Crystal & Space group & Method & Volume per atom [Å3/atom] & experiment \\
\hline
Ga2 Li3 Ni1 & Imm2 & r2SCAN & 13.1 & - \\
Ba1 Mg1 Se2 & R$\bar{3}$m & r2SCANh & 27.8 & - \\
F6 K2 Mo1 Na1 & Fm$\bar{3}$m & PBE & 16.2 & volume 15.36 Å³/atom (diffraction) \\
Be1 K4 O12 Te3 & R$\bar{3}$m & r2SCAN & 13.7 & - \\
Co6 Ge1 Pt1 & Pmm2 & PBE & 11.9 & - \\
Br6 Sn1 Tl2 & Fm$\bar{3}$m & HSEsol & 31.2 & - \\
Fe2SnS4 & Cmmm & r2SCAN & 20.9 & - \\
I4 Ra1 Sr1 & P2$_{1}$ & HSEsol & 44.9 & - \\